We ran MS2 on rhombohedral CoCu4 [R-3m] and found that its mean density of states in a window of roughly ±0.2 eV centred on EF is 0.395 states/eV per atom, its spin polarisation in the vicinity of the Fermi level is -25.40 % and its maximum spin magnetic moment on a single atom is 1.850 μB. We ran revPBE on trigonal LuTiSeO6 [P312] (at 4 gigapascals) (remark: doubtful: the average over energy may be far from the value at the Fermi level itself, and can even change the other way) and found that its mean density of states in a window of roughly ±0.2 eV centred on EF is 0.486 states/eV per atom. We ran optB86b-vdW on TiMoCo6 [P-6m2] and found that its mean density of states in a window of roughly ±0.2 eV centred on EF is 0.959 states/eV per atom. We ran DFT (PBE) on orthorhombic FeB [Cmcm] and found that its mean density of states in a window of roughly ±0.2 eV centred on EF is 0.783 states/eV per atom, its avg. Fermi velocity vF is 2.675 10⁵ m/s, its spin polarisation in the vicinity of the Fermi level is -47.30 % and its maximum spin magnetic moment on a single atom is 1.323 μB. Experiment gives FeB (Pnma) an ordered moment of 1.1 μB (for Fe, 4 K, magnetisation). We ran PBE+SOC on PbNbCSn [P3m1] (at 1 GPa) and found that its mean density of states in a window of roughly ±0.2 eV centred on EF is 0.659 states/eV per atom and its avg. Fermi velocity vF is 3.780 10⁵ m/s. When orthorhombic NiCuZn2 [Pmmm] is calculated with DFT (PBEsol), the mean density of states in a window of roughly ±0.2 eV centred on EF is 0.413 states/eV per atom and the avg. Fermi velocity vF is 6.536 10⁵ m/s. We ran MS2 on tetragonal NiCu [P4/mmm] (same cell size and shape as AuCu) and found that its mean density of states in a window of roughly ±0.2 eV centred on EF is 0.931 states/eV per atom, its avg. Fermi velocity vF is 2.950 10⁵ m/s, its spin polarisation in the vicinity of the Fermi level is -67.36 % and its maximum spin magnetic moment on a single atom is 0.884 μB. When WMoIrCoCu4 [Amm2] (+1% biaxial strain in the (001) plane) is calculated with DFT (PBEsol), the mean density of states in a window of roughly ±0.2 eV centred on EF is 0.951 states/eV per atom, the E_strained − E_unstrained is 2.497 meV per atom and the average in-plane normal stress (+ tensile, − compressive) is 3.178 GPa. When cubic PdAuAgIn [F-43m] is calculated with r2SCAN meta-GGA, the mean density of states in a window of roughly ±0.2 eV centred on EF is 0.295 states/eV per atom and the avg. Fermi velocity vF is 12.47 10⁵ m/s. We ran DFT (PBEsol) on rhombohedral AlNbO2 [R-3m] (remark: doubtful) and found that its mean density of states in a window of roughly ±0.2 eV centred on EF is 0.450 states/eV per atom. We ran SCAN on NaLiSn4As4 [P2/m] and found that its mean density of states in a window of roughly ±0.2 eV centred on EF is 0.276 states/eV per atom. When orthorhombic NaLaSi4 [Pmmm] is calculated with DFT (PBEsol), the mean density of states in a window of roughly ±0.2 eV centred on EF is 0.528 states/eV per atom.